First-principles data

compound	space group	case	functional	remark	result	measured
ScInSi2O7	Imma	-	r2SCAN	-	calculated E$_{gap}$ 3.46 eV	-
Ba$_2$TlO$_3$F	#129	in the Ba$_2$InO$_3$F lattice	HSE06	-	calculated E$_{gap}$ 1.40 eV	-
Sc$_3$As$_2$Bi	#194	-	MACE-MPA-0 (machine-learned potential)	-	polycrystalline shear modulus in the Voigt-Reuss-Hill approximation 45.70 GPa; VRH-averaged elastic modulus E 114.2 GPa; C$_{11}$ 123.7 GPa; C$_{12}$ 45.43 GPa; C$_{13}$ 55.44 GPa; C$_{33}$ 125.4 GPa	-
Mg$_2$BeCd$_3$Te$_6$	#156	-	r2SCAN	-	C$_{13}$ 28.15 GPa; C$_{33}$ 76.38 GPa; C$_{44}$ 13.03 GPa; Poisson's ratio (Hill) 0.342; longitudinal sound speed in the polycrystalline material 3.517 km/s; transverse elastic wave velocity in the polycrystal 1.725 km/s	-
SrMg$_4$O$_5$	#12	ε$_{biax}$ = +4.5% in the (001) plane	r2SCAN	-	cell volume per atom 11.5 Å3/atom	-
LiO$_2$Cl	#63	-	HSE06+D3(BJ)	-	calculated E$_{gap}$ 4.65 eV	-
alpha-Bi$_2$Se$_3$	-	uniaxially strained by +1.5% along [1$\bar{1}$00]	HSE06+D3	-	cell volume per atom 29.3 Å3/atom	unstrained Bi2Se3 (R-3m): volume 28.38 Å³/atom (diffraction)
ordered ZnSe$_{0.25}$Te$_{0.5}$S$_{0.25}$	#8	uniaxially strained by +0.8% along [001]	SG4	-	cell volume per atom 24.3 Å3/atom	-
RbAlSe$_2$O$_8$	#164	external pressure of 8 GPa	r2SCAN	-	a 5.174 Å; lattice parameter c 6.925 Å; volumetric mass density 4.120 g/cc; ⟨d$_{NN}$⟩ 1.735 Å	-
KCrF2Cl2	P4/mmm	-	MACE-MPA-0 (machine-learned potential)	not the ground state	cell volume per atom 21.6 Å3/atom	-
YCoNi$_3$Sn$_6$	#8	-	MACE-MPA-0 (machine-learned potential)	-	cell volume per atom 19.6 Å3/atom	-
dhcp Al	-	ε$_{biax}$ = +1.5% in the (0001) plane	r2SCAN	without LO-TO splitting	highest Γ-point phonon frequency 346 1/cm	-
MnPd2Ga	Fm-3m	-	PBEsol	-	cell volume per atom 14.2 Å3/atom	-
TiNiZn$_5$	#123	-	PBEsol	-	DOS near E$_F$ (about ±0.2 eV) 0.464 states/eV per atom	-
WRu$_2$Co	#25	in the NbRu$_2$Co lattice	optB88-vdW	-	DOS near E$_F$ (about ±0.2 eV) 0.876 states/eV per atom	-
Sc$_6$Ru$_4$CuAu	#139	[100]–[001] shear strain: +3%	LDA	-	calculated E$_{gap}$ 0.00 eV	-
Rb$_2$MoOCl$_5$	#107	ε$_{biax}$ = +1% in the (110) plane	LDA	doubtful: the gap is so narrow that the bands may be inverted	electron effective mass m* 1.65 m0	-
Li$_6$Si	#166	-	r²SCAN+rVV10	-	DOS near E$_F$ (about ±0.2 eV) 0.261 states/eV per atom	-
SrCaCo4O4	I422	-	PBEsol	-	magnetic moment 0.41 μB per atom	-
Tl$_2$MgCl$_2$I$_2$	#139	external pressure of 1.5 GPa	GLLB-SC	-	calculated direct gap E$_g$,dir 4.954 eV	-
Cu$_3$AsSe$_4$	#31	-	r2SCAN	-	DOS near E$_F$ (about ±0.4 eV) 0.341 states/eV per atom	-
RbAgC$_2$	#131	-	r2SCAN	-	formation energy per atom 0.27 eV per atom	-
Ba5P2OSe	P4/mmm	-	MACE-MPA-0 (machine-learned potential)	-	polycrystalline shear modulus in the Voigt-Reuss-Hill approximation 21.51 GPa; VRH-averaged elastic modulus E 54.89 GPa; C$_{11}$ 83.54 GPa; C$_{12}$ 15.06 GPa; C$_{13}$ 20.73 GPa; C$_{33}$ 87.86 GPa	-
MnTiO$_3$	#62	-	evGW0@r²SCAN	not the ground state	calculated E$_{gap}$ 2.81 eV	-
IPbSbSe2	No. 12	at 6 GPa	PBEsol	-	orientationally averaged effective hole mass (harmonic average) 0.380 m0	-
Ti$_3$Fe$_4$	#139	-	GAM	doubtful	magnetic moment 1.14 μB per atom	-
CO$_2$	#136	external pressure of 4 GPa	r²SCAN+rVV10	-	calculated E$_{gap}$ 7.13 eV	-
TiRu2MoN4	P-3m1	at 9 GPa	PBEsol	-	DOS near E$_F$ (about ±0.2 eV) 0.747 states/eV per atom	-
La$_2$Ni$_2$Au	#65	ε$_{biax}$ = -1.6% in the (001) plane	MACE-MPA-0 (machine-learned potential)	-	cell volume per atom 21.6 Å3/atom	-
ordered LiIn$_{0.5}$Ga$_{0.5}$SeTe	#1	-	HSE06	-	cell volume per atom 28.0 Å3/atom	-
β-Nb$_2$C	-	external pressure of 3 GPa	PBEsol	-	cell volume per atom 13.6 Å3/atom	-
Ni$_9$GeSb$_2$	#123	uniaxially strained by -1% along [001]	PET-OMat-S (machine-learned potential)	-	cell volume per atom 12.3 Å3/atom	-